Simulation summary

PBEsol run on BaCN2 in R-3m, -0.5% biaxial strain in the (0001) plane finished: calculated band gap = 2.94 eV
LDA run on Si3C in Imm2, orthorhombic finished: density of states within about 0.2 eV of the Fermi energy = 0.150 states/eV per atom
BEEF-vdW run on SrZnC2O6 in R-3, rhombohedral finished: V/N = 12.2 Å³ per atom
PBEsol run on LaTeO in I4/mmm finished: bulk modulus B = 68 GPa
r2SCAN run on Ni2Cu3Al3 in P-62m finished: ΔH_f = -0.36 eV per atom
HSE06 run on TiS in P-6m2, +2.25% shear strain between [1-100] and [0001] finished: lowest optical-branch frequency at the BZ center (negative for an imaginary mode) = 332.4 1/cm
PBEsol run on Ta-Mo compound Ta4Mo3 in R-3m, rhombohedral finished: lowest optical-branch frequency at the BZ center (negative for an imaginary mode) = 121.8 1/cm, ρ_ab (phonon-limited, 300 K) = 8.053 μΩ·cm, phonon-limited resistivity along the c axis at 300 K = 8.536 μΩ·cm, e-ph coupling constant = 0.320, mean free path of electrons at 300 K = 11.69 nm
HSE06 run on CaZrIr2 in P4/mmm, -4.5% biaxial strain in the (001) plane, other dimensions held finished: calculated band gap = 0.00 eV
r2SCAN run on Nb2W3 in R-3m (remark: without LO-TO splitting) finished: highest phonon wavenumber at q = 0 (without LO–TO splitting) = 259 1/cm
MACE-MPA-0 (machine-learned potential) run on HgZnSTe in R3m, rhombohedral finished: elastic stiffness c44 = 14.23 GPa, Voigt-Reuss-Hill Poisson ratio ν_VRH = 0.335, speed of sound (longitudinal, polycrystalline) = 3.190 km/s, isotropic aggregate V_S = 1.588 km/s, Debye temperature from elastic constants = 173.9 K
r²SCAN+D3(BJ) run on Ta4C2Se2TeS in Cm, monoclinic finished: V/N = 17.6 Å³ per atom
MACE-MPA-0 (machine-learned potential) run on La-Ag-Al compound LaAg2Al2 in I4/mmm, tetragonal, +1% axial strain in the [110] direction finished: E(ε) − E(0) = 0.432 meV/atom, axial stress under uniaxial loading (tensile positive) = 0.634 GPa
PBEsol run on LaN (lanthanum nitride) in P6_3/mmc, hexagonal finished: V/N = 17.9 Å³ per atom [observed: LaN (Fm-3m): volume 18.30 Å³/atom (diffraction)]
rev-vdW-DF2 run on Ti3Se3S2Te in P1 finished: calculated band gap = 0.00 eV
PBEsol run on B1 CdO, under biaxial strain of -0.8% in the (001) plane (remark: without LO-TO splitting) finished: highest phonon wavenumber at q = 0 (without LO–TO splitting) = 280 1/cm [observed: unstrained CdO (rocksalt, Fm-3m): highest zone-centre phonon 262 cm⁻¹ (infrared measurements)]
MACE-MPA-0 (machine-learned potential) run on perovskite YRuO3, under biaxial strain of +0.8% in the (010) plane (remark: without LO-TO splitting) finished: highest phonon wavenumber at q = 0 (without LO–TO splitting) = 517 1/cm
LDA run on Hf-V-W compound HfVW2 in F-43m, cubic, at the lattice parameters of NbVW2 finished: density of states within about 0.2 eV of the Fermi energy = 1.089 states/eV per atom, Fermi velocity averaged over the Fermi surface = 5.307 10⁵ m/s
PBEsol run on Na2Zn2PAs in P-6m2, hexagonal finished: G_VRH = 27.21 GPa, VRH-averaged elastic modulus E = 66.91 GPa, elastic stiffness c11 = 141.8 GPa, elastic stiffness c12 = 49.97 GPa, elastic stiffness c13 = 12.37 GPa
PBEsol run on ZnSO4 in I-4 finished: calculated minimum direct energy gap = 5.214 eV
HSE06 run on BaScGeF in P4/nmm (remark: doubtful) finished: hole conductivity effective mass (directional harmonic mean) = 2.989 m_0
PET-OMAD-S (machine-learned potential) run on Ti2TaCN2 in Imm2, orthorhombic finished: lowest optical-branch frequency at the BZ center (negative for an imaginary mode) = 168.9 1/cm
HSE06@PBE run on rock-salt NaBr finished: calculated minimum direct energy gap = 5.316 eV [observed: band gap 7.1 eV]
PBEsol run on Hf2C (hafnium carbide) in P-3m1, trigonal finished: density of states within about 0.2 eV of the Fermi energy = 0.650 states/eV per atom, Fermi velocity averaged over the Fermi surface = 3.294 10⁵ m/s, isotropically averaged Drude plasma energy = 3.826 eV, Drude plasma frequency for light polarized in the basal plane = 4.271 eV, Drude plasma energy ħω_p along the c axis = 2.724 eV, ρ_0λ averaged over transport directions = 14.20 10⁻¹⁶ Ω m²
PET-OMat-S (machine-learned potential) run on In3GaP2Sb2 in C2, monoclinic finished: ΔH_f = -0.17 eV per atom
r2SCAN run on MgGeP2 in Pna21 finished: ρ = 2.979 g/cc, average nearest-neighbour interatomic distance = 2.372 Å, length of lattice vector a = 6.743 Å, unit cell dimension b = 8.110 Å, unit-cell edge length c = 6.477 Å, ⟨d⟩ from the P site to its 4 NNs = 2.437 Å [observed: MgGeP2 (sphalerite, F-43m): density 2.92 g/cm³ (298 K, X-ray)]
HSE06 run on Cs2Sb2STe2Se in P1, triclinic (remark: doubtful) finished: hole conductivity effective mass (directional harmonic mean) = 1.737 m_0
QSGW run on RbScSe2 in P-3m1 finished: calculated minimum direct energy gap = 3.476 eV
r²SCANh run on InGaS2 (indium gallium sulfide) in P2_1/m, monoclinic, under biaxial strain of +0.8% in the (010) plane finished: calculated minimum direct energy gap = 2.083 eV
HSE06 run on Ca-Y-Cu-Ag compound CaYCuAg in F-43m, cubic finished: lowest optical-branch frequency at the BZ center (negative for an imaginary mode) = 66.24 1/cm
MACE-MPA-0 (machine-learned potential) run on CuTe (copper telluride) in R3m, rhombohedral finished: V/N = 21.9 Å³ per atom [observed: CuTe (Pmmn): volume 21.37 Å³/atom (diffraction)]
MACE-MPA-0 (machine-learned potential) run on BaSr3Mg2Sb4 (barium strontium magnesium antimonide) in Cm, monoclinic finished: lowest optical-branch frequency at the BZ center (negative for an imaginary mode) = 51.27 1/cm
r²SCAN+rVV10 run on Ca2Rh3Ni2B4 in Fmmm finished: density of states within about 0.4 eV of the Fermi energy = 0.285 states/eV per atom